With PBEsol, we obtain for Mg2SSe (space group P-4m2, #115) a lattice constant a of 4.098 Å, a lattice constant c of 5.782 Å, a density of 2.730 g/cm³, a mean distance to the nearest neighbour of 2.486 Å, a shortest distance from Se to its first shell of neighbours of 2.553 Å and a longest distance from Se to its first shell of neighbours of 2.553 Å.
With PW91, we obtain for HgMnSe2 (space group R3m, #160) a largest spin moment on one atom of 4.267 μB.
Calculations on FePd (iron palladium) (space group Pm-3m, #221) with PBE (remark: not the ground state) yield a net moment of 1.7 μB/atom. In experiments on Fe0.5Pd0.5 (alloy, Fm-3m), the saturation moment per atom is 1.586 μB.
Calculations on BAs (boron arsenide) (space group F-43m, #216) (on the lattice of BP) with r2SCAN yield a hole mass (harmonic mean over directions) of 0.217 m_e.
Calculations on InVSe4 (space group P21/c, #14) (+1% uniaxial strain along [010]) with MACE-MPA-0 (machine-learned potential) yield a volume of 23 Å³/atom.
With PBEsol, we obtain for β-Cu2P2O7 (space group C2/m) (+0.5% biaxial strain in the (100) plane) (remark: not the ground state) a longest distance from Cu to its first shell of neighbours of 1.980 Å and a strain normal to the (100) plane of -0.343 %.
With PBE+D3(BJ), we obtain for BiSbSeTe2 (space group Cm, #8) an energy of formation of -0.2 eV/atom.
Calculations on Hf3ZrS8 (space group P2/m, #10) with GLLB-SC yield a hole mass (harmonic mean over directions) of 0.731 m_e.
With PBE, we obtain for an ultrathin sheet of HfZrS4 (+2.4% uniaxial strain along a shortest lattice vector) a hole mass (harmonic mean over directions) of 0.249 m_e, an energy relative to the unstrained cell of 5.071 meV/atom and a uniaxial stress, positive in tension of 1.712 N/m.
Calculations on SnSiO4 (space group Cmmm, #65) with rev-vdW-DF2 yield a lowest optical phonon at the zone centre (negative if imaginary) of 145.9 cm⁻¹.
Calculations on Zn2Br3I (space group P-6m2, #187) with LDA (remark: without LO-TO splitting) yield a top optical phonon of 186 cm-1.
With PW91, we obtain for CsBiO3 (space group Pm-3m, #221) (remark: doubtful) a density of states within about 0.2 eV of the Fermi level of 0.666 states/eV per atom.
With PBEsol, we obtain for PdIr3SiGe3 (space group Pm, #6) a density of states within about 0.2 eV of the Fermi level of 0.291 states/eV per atom.
With PBE, we obtain for an ultrathin sheet of HfBiCl (+2% biaxial strain in its plane) (remark: without LO-TO splitting) a top optical phonon of 271 cm-1.
Calculations on Na4Ag4SeSTe2 (space group I4mm) (+3.6% biaxial strain in the (001) plane, other dimensions held) with HSE06@PBE yield a theoretical band gap of 0.9 eV.
Calculations on CdZnS2 (space group P3m1, #156) (on the lattice of CdZnSe2) with Stillinger-Weber (force field) yield a bulk modulus of 52 GPa.
Calculations on HfTi3O8 (space group P2/m) (+2.4% biaxial strain in the (001) plane, other dimensions held) with PBE yield an energy relative to the unstrained cell of 18.89 meV/atom and a mean in-plane stress, positive in tension of 11.00 GPa.
With PBE, we obtain for wurtzite aluminum antimonide a bulk modulus of 50 GPa. Measurements on AlSb (F-43m) find a bulk modulus of 59 GPa (polycrystal, 298 K).
With MACE-MPA-0 (machine-learned potential), we obtain for CuBS2 (space group I-42d, #122) a volume of 14 Å³/atom.
Calculations on Cd2SeSO8 (space group Pm, #6) (+2% biaxial strain in the (001) plane) with PBE (remark: doubtful) yield a hole mass (harmonic mean over directions) of 2.132 m_e.
Calculations on HfCl4 (hafnium tetrachloride) (space group P2/c, #13) with PET-OMAD-S+D3(BJ) (machine-learned potential) yield a volume of 25 Å³/atom. Measurements on it find a volume of 27.35 Å³/atom (diffraction).
With rev-vdW-DF2, we obtain for GeSi5C5Sn (space group P3m1, #156) (-2.4% biaxial strain in the (0001) plane) a lattice constant a of 3.016 Å, a lattice constant c of 18.93 Å, a density of 4.364 g/cm³, a mean distance to the nearest neighbour of 1.941 Å, a shortest distance from Ge to its first shell of neighbours of 2.505 Å and a longest distance from Ge to its first shell of neighbours of 2.505 Å.
Calculations on ZnSnO2 (space group P4mm) with rev-vdW-DF2 yield a volume of 17 Å³/atom.
Calculations on As2RuFeO6 (space group R3m, #160) with r2SCAN yield a density of states within about 0.2 eV of the Fermi level of 0.584 states/eV per atom, a spin polarisation near the Fermi level of 26.65 % and a largest spin moment on one atom of 3.941 μB.